r2SCAN run on orthorhombic calcium metastannate, (101) facet finished: surface energy = 1.44 J/m²
r2SCAN run on dialuminium titanium pentaoxide [C2/c, monoclinic] finished: atomic volume = 9.4 Å3/atom
r2SCAN+rVV10 run on INZn₂ [Pbca, orthorhombic], (102) facet finished: ionization potential = 5.50 eV
r2SCAN, static, by perturbation theory run on Dy₂LiNbO₆ [R3, rhombohedral] finished: powder-averaged static SHG coefficient = 1.20 pm/V, max. static d_eff (all polarizations parallel) = 1.74 pm/V
HSE06 run on B₆O₁₂Te [Pnnm, orthorhombic] finished: magnetic moment = 0.00 μ_B/atom
HSE06 run on silver metagermanate [P2₁2₁2₁, orthorhombic] finished: theoretical E_gap = 1.31 eV; vs expt.: Ag2GeO3 (phase not stated): band gap = 1.8 eV
HSEsol run on BaIn₂Se₄ [Fddd, orthorhombic] finished: theoretical smallest direct band-gap energy E_g,dir = 2.63 eV, theoretical band-gap energy (incl. SOC) = 2.50 eV, D_calc = 5.27 g/cc, decomposition energy (negative if stable) = -45 meV per atom; vs expt.: band gap = 2.62 eV (single crystal, 11 K, optical energy gap)
r2SCAN run on silicon dicarbide [P4₃2₁2, tetragonal], (201) facet (remark: may be polar) finished: surface energy = 1.34 J/m²
r2SCAN run on N₅TaTi₄ [C2/m, monoclinic] finished: magnetic moment = 0.00 μ_B/atom
r2SCAN run on Ca₁₂N [P3̄m1, trigonal] finished: electron-phonon resistivity at 300 K = 22.6 μΩ cm
HSE06+D3 run on In2AsSe [P-3m1] finished: theoretical smallest direct band-gap energy E_g,dir = 0.44 eV, theoretical band-gap energy (incl. SOC) = 0.38 eV, D_calc = 5.67 g/cc, decomposition energy (negative if stable) = 48 meV per atom
r2SCANh run on CaNbO₆Ta [P3, trigonal] finished: high-frequency dielectric constant ε_∞ = 3.89, lowest zone-center optical phonon frequency = 88 1/cm, highest Γ-point phonon frequency including LO–TO splitting = 801 1/cm
r2SCAN run on AgZn₃ [P4̄m2, tetragonal], (111) facet finished: surface energy = 0.98 J/m²
r2SCAN run on PbW4O12 [Im-3m], (110) surface, another cut finished: surface energy = 2.23 J/m²
derived from AMSET without the carriers' screening of phonons (r2SCAN's bands fitted to HSE06's, with spin-orbit coupling), and from the phonons' Boltzmann equation (r2SCAN+rVV10) run on HgLi₂SiTe₄ [I4̄2m, tetragonal], temperature: 300 finished: dimensionless figure of merit at 600 K, optimised over electron concentration, with the phonon thermal conductivity scaled from 300 K = 0.66
AMSET without the carriers' screening of phonons (r2SCAN's bands fitted to HSE06's, with spin-orbit coupling) run on Ag₃P₆Si₃Sn₂ [I4̄3m, cubic], temperature: 900, bands: hse06, carriers: holes, doping: 19 finished: relative contribution of polar optical phonons to hole scattering in the pure crystal at 900 K = 68 %, polar optical phonon scattering rate of holes in the pure crystal at 900 K = 40.7 per ps, hole conductivity σ_p from AMSET (10¹⁹ holes/cm³, 900 K) = 211 S/cm, thermoelectric power from AMSET for 10¹⁹ holes/cm³ at 900 K = 102 uV/K